Simulation summary

When B2 AlNi is calculated with EAM (force field), the volume is 11.4 Å³ per atom. In the lab, it shows a volume of 11.96 Å³/atom (diffraction). When VBiCl (No. 156) is calculated with rev-vdW-DF2, the formation energy is -0.42 eV per atom. When ordered Ge0.5Si0.5O2 (No. 65) is calculated with PBEsol, the bulk modulus is 262 GPa. When a sheet of MoReS4 (+0.8% biaxial strain in its plane) is calculated with WC, the work function is 4.51 eV. When a sheet of SnS is calculated with LDA, the formation energy is -0.39 eV per atom. When NbMoSe2Te2 (P-6m2) is calculated with rev-vdW-DF2, the density of states within about 0.2 eV of the Fermi level is 0.597 states/eV per atom. When MnNbAs2 (P-3m1) (-2% biaxial strain in the (0001) plane) is calculated with PBE (remark: doubtful: it relaxed to a cell whose proportions differ from the given one's by over 8%), the density of states within about 0.2 eV of the Fermi level is 0.724 states/eV per atom, the mean Fermi velocity is 3.177 10⁵ m/s, the spin polarisation near the Fermi level is -35.70 %, the largest spin moment on one atom is 3.407 μB, the energy relative to the unstrained cell is 5.538 meV/atom and the mean in-plane stress, positive in tension is -2.176 GPa. We ran PBE on MgMnF4 (No. 65) (remark: doubtful) and found that its hole mass (harmonic mean over directions) is 3.700 m_e. When ZnSnPAs (No. 25) is calculated with r²SCAN+D3(BJ), the calculated band gap is 0.41 eV. We ran MACE-MPA-0 (machine-learned potential) on LaMnMg2 (No. 123) (remark: without LO-TO splitting) and found that its highest zone-center phonon frequency is 206 cm⁻¹. We ran PBEsol on Cs4Au6S5 (P31m) (+1.5% biaxial strain in the (0001) plane) and found that its volume is 32.7 Å³ per atom. Measurements on unstrained Cs4Au6S5 (P31m) find a volume of 32.04 Å³/atom (diffraction). We ran PBEsol on ScPb2TaO6 (No. 38) and found that its lowest optical phonon at the zone centre (negative if imaginary) is 44.55 cm⁻¹. We ran PET-OMat-S (machine-learned potential) on Ru5Cu2Al3 (No. 10) (remark: without LO-TO splitting) and found that its highest zone-center phonon frequency is 334 cm⁻¹. We ran PBE on Zr2TiSnTe8 (P2/m) and found that its volume is 32.1 Å³ per atom. We ran PBE on ZrSnSe4 (No. 115) (at 3 GPa) and found that its density of states within about 0.2 eV of the Fermi level is 0.197 states/eV per atom. When WSeS (tungsten sulfide selenide) (No. 187) is calculated with GFN1-xTB (tight binding), the volume is 17.9 Å³ per atom. We ran r²SCAN+rVV10 on Al (aluminium) and found that its bulk modulus is 94 GPa. When it is measured, the bulk modulus is 70 GPa (typical value). When Hf3MoN4 (No. 65) is calculated with PET-OMat-S (machine-learned potential), the shear modulus (Hill average) is 116.9 GPa, the Young's modulus (Hill average) is 306.8 GPa, the Poisson's ratio (Hill average) is 0.312, the longitudinal speed of sound in a polycrystal is 5.822 km/s, the transverse speed of sound in a polycrystal is 3.043 km/s and the elastic Debye temperature is 451.6 K. We ran PET-OMAD-S (machine-learned potential) on ScInAl2N4 (I-4) and found that its elastic constant C44 is 95.50 GPa, its Poisson's ratio (Hill average) is 0.324, its longitudinal speed of sound in a polycrystal is 7.485 km/s, its transverse speed of sound in a polycrystal is 3.818 km/s and its elastic Debye temperature is 549.3 K. We ran LDA (VWN) on ordered Sc0.75Ga0.25N (No. 166) (on the lattice of Sc3InN4) and found that its mean electron effective mass is 0.35 electron masses. We ran PET-OMat-S (machine-learned potential) on Au2PbS3 (No. 9) and found that its volume is 35.2 Å³ per atom. When InP (indium monophosphide) is calculated with PBE (remark: without LO-TO splitting), the highest zone-center phonon frequency is 285 cm⁻¹. Measurements on InP (F-43m) find a highest zone-centre phonon of 306.9 cm⁻¹ (zinc blende (B3), confocal micro-Raman). When TiO2(B) (C2/m) (+3.6% uniaxial strain along [001]) is calculated with PBE, the calculated smallest direct gap is 2.913 eV. Experimentally, unstrained TiO2 (anatase, I41/amd) has a smallest direct gap of 3.5 eV. When HfMoP2 (No. 44) (-3.6% uniaxial strain along [100]) is calculated with WC (remark: doubtful: it includes the strain energy of another functional's geometry), the energy relative to the unstrained cell is 7.867 meV/atom.